CaFCl (P4/nmm, #129) by optB88-vdW -> volume 17.3 A^3/atom [experimental value: volume 17.23 Å³/atom (diffraction)]
CrMo5Zr2N8 (P2/m, #10), at a pressure of 9 GPa by MACE-MPA-0 (machine-learned potential) -> volume 10.2 A^3/atom
CdMgSSe (P3m1, #156) by r²SCAN -> volume 25.8 A^3/atom
PbRuBa2O6 (P4/mmm, #123), uniaxial strain ∥ [100]: +3.6% by PBEsol -> volume 14.9 A^3/atom
Ni3Co4Mn (P-4m2, #115), uniaxial strain ∥ [001]: -1% by SevenNet-l3i5 (machine-learned potential) -> volume 11.1 A^3/atom
face-centered cubic palladium by EAM (force field) -> volume 14.7 A^3/atom [experimental value: volume 14.71 Å³/atom (diffraction)]
Sr3SiSe (P3m1, #156) by PBE -> volume 35.4 A^3/atom
Co3NiSi8 (Pm-3m), -4.5% biaxial strain in the (110) plane by GFN1-xTB (tight binding) -> volume 13.3 A^3/atom
wurtzite gallium arsenide (P63mc, #186) by GFN1-xTB (tight binding) -> volume 24.1 A^3/atom [experimental value: GaAs (F-43m): volume 22.59 Å³/atom (diffraction)]
Ti2ZrPb3O9 (Cmm2, #35), uniaxial strain ∥ [010]: +2.4% by MACE-MPA-0 (machine-learned potential) -> volume 14.5 A^3/atom
CuMn3As2 (P4mm, #99), uniaxial strain ∥ [110]: +3.6% by PET-OMat-S (machine-learned potential) -> volume 14.2 A^3/atom
HfSi2C3 (Imm2, #44) by PBE -> volume 12.2 A^3/atom
NbTaLi2O6 (R3, #146), uniaxial strain ∥ [0001]: +2% by PBEsol -> volume 10.6 A^3/atom
GeGa2Te4 (I-4m2, #119) by LDA -> volume 26.3 A^3/atom
AlGaLi2O4 (C2/m, #12), (001) biaxial strain, ε = +2% by PBEsol -> volume 8.8 A^3/atom
Ni8Ge3Si (Imm2, #44), at a pressure of 12 GPa by r²SCAN -> volume 10.7 A^3/atom